First-principles data

According to HSEsol+SOC, ordered Mg₀.₄Cd₀.₄Hg₀.₂Te (space group R3m, rhombohedral) ((0001) in-plane biaxial strain of -3.6%) has a volume of 32.1 Å³ per atom. According to HSE06, YNiSi (space group P63/mmc) has a volume of 18.1 Å³ per atom. At the r²SCAN level, Fr₂PdH₆ (space group Fm-3m, cubic) (pressure: 3 GPa) shows a volume of 18.3 Å³ per atom. At the vdW-DF level, TiRhP (space group F-43m, cubic) shows a volume of 16.6 Å³ per atom. At the r²SCAN level, Bi₂AlO₄F (space group C2/m, monoclinic) shows a volume of 14.6 Å³ per atom. At the optB88-vdW level, Al2PSb (space group R3m) (+2.25% uniaxial strain along [0001]) shows a volume of 25.5 Å³ per atom. Experimentally, BiInO3 (Pna21) has a volume of 13.99 Å³/atom (diffraction). According to r²SCAN, BiInO₃ (space group R3c, rhombohedral) has a volume of 14.5 Å³ per atom. According to HSE06, MgZn₂Se₂Te (space group Imm2, orthorhombic) has a volume of 26.2 Å³ per atom. At the vdW-DF3-opt2 level, NbB₂ (space group I4₁/amd, tetragonal) shows a volume of 9.2 Å³ per atom. According to rSCAN, SnHg₃S₄ (space group P-43m, cubic) has a volume of 27.9 Å³ per atom. At the PBEsol level, Ca4NPTe (space group Cmcm) shows a volume of 23.5 Å³ per atom. According to PBEsol, Cd₃Mg₃S₄Te₂ (space group P3m1, trigonal) has a volume of 26.7 Å³ per atom. At the PBEsol level, Pt₃Te₂ (space group R32, rhombohedral) shows a volume of 20.8 Å³ per atom. At the PBEsol level, Ti4Zn (space group I4/mmm) (-2.4% biaxial strain in the (100) plane) shows a volume of 15.6 Å³ per atom. Measurements on CrSe (P63/mmc) find a volume of 17.69 Å³/atom (diffraction). At the r2SCAN+rVV10 level, NiAs-type CrSe (remark: not the ground state) shows a volume of 19.0 Å³ per atom. At the PBEsol level, Bi2Sn2O7 (space group C2/m) shows a volume of 17.3 Å³ per atom.